Ca2SF2 in No. 164 | DD-r²SCANH | calculated smallest direct gap: 5.920 eV
ZnPb2Sn2Te5 in No. 44 | DFT-r2SCAN | formation energy: -0.32 eV per atom
Al2Se5 in No. 87 | DFT-PBEsol | shear modulus (Hill average): 23.95 GPa | Young's modulus (Hill average): 55.49 GPa | elastic constant C11: 59.16 GPa | elastic constant C12: -6.07 GPa | elastic constant C13: 14.12 GPa
V4CrMo5 in No. 38 | DFT-PBEsol | formation energy: -0.11 eV per atom
KYIn2Br6 in R3 | DFT-PBEsol | formation energy: -1.47 eV per atom
Zn3Ga3SbAs2S3 in No. 8 | DFT-r2SCAN | volume: 22.3 Å³ per atom
IrAlS in No. 31 | DFT-r2SCAN | hole mass (harmonic mean over directions): 0.482 m_e
Ge3SnC4 in No. 187 | r²SCAN+rVV10 | volume: 16.6 Å³ per atom
TiNbCuAl5 in No. 123 | r²SCAN+rVV10 | calculated band gap: 0.00 eV
Mg4NbVAs6 in No. 8 | DFT-PBEsol (remark: doubtful: it relaxed to a cell whose proportions differ from the given one's by over 8%; without LO-TO splitting) | highest zone-center phonon: 313 cm⁻¹
BaSr3Cl4Br4 in No. 107 | WC (remark: doubtful: it includes the strain energy of another functional's geometry) | formation energy: -2.43 eV per atom
Sn2GeSi7 in No. 160 | PET-OMAD-S (machine-learned potential) (remark: without LO-TO splitting) | highest zone-center phonon: 469 cm⁻¹
Mo2BSn in No. 194 | DFT-PBEsol | formation energy: -0.16 eV per atom
Ba2CaB2Se4S2 in No. 2 | DFT-HSE06 | calculated band gap: 2.76 eV
1T-HfS2, under an applied pressure of 4 GPa | rev-vdW-DF2 (remark: without LO-TO splitting) | highest zone-center phonon: 350 cm⁻¹; vs observed: HfS2 (P-3m1) at ambient pressure: highest zone-centre phonon 338 cm⁻¹ (Raman at room temperature)
BaPd2Cu3 in No. 191 | DFT-PBEsol | elastic constant C33: 195.9 GPa | elastic constant C44: 52.22 GPa | Drude plasma energy (mean over directions): 4.733 eV | Drude plasma energy (in the basal plane): 4.761 eV | Drude plasma energy (along c): 4.675 eV | resistivity times mean free path, ρλ (mean over directions): 15.37 10⁻¹⁶ Ω m²